cubic perovskite potassium magnesium fluoride was studied in LDA, where its average volume per atom equals 11.9 Å³ per atom. Measurements on it find a volume of 12.70 Å³/atom (diffraction). AlB2-type yttrium diboride was studied in GGA-PBEsol, where its incompressibility equals 173 GPa. tetragonal ordered Ge0.5Si0.5C [P-4m2] (-1% uniaxial strain along [001]) was studied in vdW-DF-cx, where its average volume per atom equals 11.3 Å³ per atom. Within GW (G0W0 from PBE), GaBP2 [P3m1] is found to have a calculated band gap of 1.02 eV.